Computed values

Formula  Symmetry  System  Functional  Remark  Result  expt.
InSn2Sb3  Cm  -  MACE-MPA-0 (machine-learned potential)  without LO-TO splitting  top zone-centre optical mode 163 1/cm  -
InAl5As3P3  P3m1  -  DFT-PBEsol  doubtful  static relative permittivity 12  -
ordered Mg₀.₅Cd₀.₂₅Zn₀.₂₅Te  #8  -1% [001] uniaxial strain  DFT-PBEsol  -  volume 32 A^3/atom  -
C6F4I2  P21/c  at 0.5 GPa  rVV10  -  volume 17 A^3/atom  C6F4I2 (P21/c) at ambient pressure: volume 17.39 Å³/atom (180 K, diffraction)